Calculated properties

[EV93] Rb2CdI3Cl (Immm): calculated smallest direct gap = 2.449 eV
[hybrid DFT (HSE06)] LiAg2SbS4 (I-4): calculated smallest direct gap = 2.018 eV
[hybrid DFT (HSE06)] TaN (I4₁md), +0.8% (001) biaxial strain: calculated smallest direct gap = 1.332 eV
[HISS] M-type LuTaO4 (C2/c): calculated smallest direct gap = 6.718 eV
[r²SCAN+rVV10] CdGePAs (I2₁2₁2₁): calculated smallest direct gap = 0.730 eV
[PBEsol+D3(BJ)+SOC] InAl₃P₂Sb₂ (R3m), +0.5% (0001) biaxial strain: calculated smallest direct gap = 0.323 eV
[optB88-vdW] LiCu3O2 (P2): calculated smallest direct gap = 1.230 eV
[PBEsol+D3(BJ)] AlBN2 (P-4m2), +1.5% shear strain between [100] and [001]: calculated smallest direct gap = 2.935 eV
[DD-r²SCANH] CuAl₂AsS₂ (I4̄m2), same cell size and shape as CuAl₂AsSe₂: calculated smallest direct gap = 2.037 eV
[WC] TiSiO4 (F-43m): calculated smallest direct gap = 4.326 eV
[hybrid DFT (HSE06)] In₅GaAl₂O₁₂ (P1), +1% (100) biaxial strain: calculated smallest direct gap = 3.556 eV
[hybrid DFT (HSE06)] GaSb₄As₅ (Cm): calculated smallest direct gap = 1.530 eV
[DFT (r2SCAN)] CsAu₂F₃ (Immm) (remark: doubtful: the gap is so narrow that the bands may be crossed or inverted): calculated smallest direct gap = 1.054 eV
[hybrid DFT (HSE06)] CdSiAs₂ (I4̄2d), same cell size and shape as ZnSiAs₂: calculated smallest direct gap = 1.924 eV; vs measured: unstrained CdSiAs2 (I-42d): band gap 1.6 eV
[hybrid DFT (HSE06)] Ge₃P₄ (P4̄3m): calculated smallest direct gap = 0.818 eV
[r²SCANh] In₂ZrF₆ (P3̄m1): calculated smallest direct gap = 4.537 eV
[hybrid DFT (HSE06)] ZnSiN₂ (R3̄m), +1.5% axial strain in the [0001] direction: calculated smallest direct gap = 4.295 eV
[hybrid DFT (HSE06)] rhombohedral perovskite CsGeI₃: calculated smallest direct gap = 1.492 eV; vs measured: band gap 1.6 eV
[evGW@r²SCAN] CaO₂ (C2/c), -3% (001) biaxial strain: calculated smallest direct gap = 7.394 eV
[PBEsol+D3(BJ)] NaH₂N (P2₁/m): calculated smallest direct gap = 1.978 eV
[RS-DDH+SOC] IF (Cmcm): calculated smallest direct gap = 3.316 eV
[hybrid DFT (HSE06)] CsK2As (Fm-3m): calculated smallest direct gap = 1.455 eV
[rMS-RPBEl] HfSi5C6 (R3), -1.5% biaxial strain in the (0001) plane: calculated smallest direct gap = 2.268 eV
[DFT-PBEsol] Cs₂SI₄ (I4/mmm): calculated smallest direct gap = 1.597 eV